DFT results

formula	space group	case	functional	remark	top zone-centre optical mode [cm^-1]	observed
In4AsPBi2	I-4	-0.75% biaxial strain in the (001) plane	PET-MAD-S 1.6 (machine-learned potential)	without LO-TO splitting	294	-
Ga3AlPSb3	Cm	-	r2SCAN	without LO-TO splitting	389	-
ordered W0.75Mo0.25Se2	#187	(0001) biaxial strain, ε = -1.2%	rVV10	without LO-TO splitting	334	-
SrHN	#107	-	PBEsol	without LO-TO splitting	3229	-
MoNi	#51	in the MoIr lattice	HSEsol	without LO-TO splitting	181	-
Ba5In	P4/mmm	-1.2% biaxial strain in the (100) plane	HSE06	without LO-TO splitting	82	-
CsF3	#166	-	PET-MAD-S 1.6 (machine-learned potential)	without LO-TO splitting	462	-
AgInAt4	#82	(001) biaxial strain, ε = -0.8%	PBEsol	without LO-TO splitting	150	-
CsBaBr3	#62	-	PBEsol	without LO-TO splitting	147	-
Sc2InYN4	R-3m	-	PBEsol	without LO-TO splitting	609	-
MgScPt	#63	-4.5% biaxial (001) strain at constant perpendicular cell length	r2SCAN	without LO-TO splitting	409	-
Ag4SnIn	#123	-	r2SCAN	without LO-TO splitting	138	-
Ge3PbC4	#6	-	r2SCAN	without LO-TO splitting	1093	-
ScPbO2Cl	#107	-	SevenNet-l3i5 (machine-learned potential)	without LO-TO splitting	494	-
Al4PAs2Sb	R3m	-	PET-MAD-S 1.6 (machine-learned potential)	without LO-TO splitting	425	-
VCo3Te4	P-43m	-	PET-OMat-S (machine-learned potential)	without LO-TO splitting	275	-
CuZnGaSe3	Cm	-	r2SCAN	without LO-TO splitting	263	-
SrNi	#194	in the BaNi lattice	SevenNet-0 (machine-learned potential)	without LO-TO splitting	112	-
Hf2Pd2LiAg	Amm2	-	MACE-MPA-0 (machine-learned potential)	without LO-TO splitting	436	-
TiW3	#123	-	HSE06	without LO-TO splitting	313	-
HfTaNbAl9	Fmm2	-	MACE-MPA-0 (machine-learned potential)	without LO-TO splitting	375	-
InNbO4	#109	-	PBEsol	without LO-TO splitting	794	InNbO4 (P2/c): highest zone-centre phonon = 817 cm⁻¹ (powder, Raman spectroscopy)
Hf3Au6Zn2Ga	Immm	-	PBEsol	without LO-TO splitting	154	-
ordered IrPTe0.75S0.25	#146	(0001) biaxial strain, ε = -1.5%	HISS	without LO-TO splitting	446	-
VTe2	P-3m1	+1.2% shear strain between [1-100] and [0001]	HSE06+D3(BJ)	without LO-TO splitting	269	-
baddeleyite-type TiO2	#14	-	r2SCAN	without LO-TO splitting	795	TiO2 (P42/mnm): highest zone-centre phonon = 828 cm⁻¹ (300 K, polarised Raman)
WF5	#15	-	r²SCAN+rVV10	without LO-TO splitting	729	WF5 (C2/m): highest zone-centre phonon = 751 cm⁻¹ (powder, 295 K, ATR infrared spectroscopy)
MgPd5	#65	under 3 GPa pressure	EAM (force field)	without LO-TO splitting	360	-
TaVB4	#191	-	PET-OMAD-S (machine-learned potential)	without LO-TO splitting	856	-
marcasite FeTe2	-	under 1.5 GPa pressure	PET-OMAD-S (machine-learned potential)	without LO-TO splitting	271	-
Li6S2Se	#139	(001) biaxial strain, ε = -1.5%	r2SCAN	without LO-TO splitting	491	-
ScSO	#64	-	PET-MAD-S 1.6+D3(BJ) (machine-learned potential)	without LO-TO splitting	617	-